Task: estimate the hybrid DFT (HSE06) result for 2H-MoSe2 in P63/mmc.
Answer: calculated minimum direct band gap 1.81 eV
When it is measured, the smallest direct gap is 1.47 eV (single crystal, optical absorption).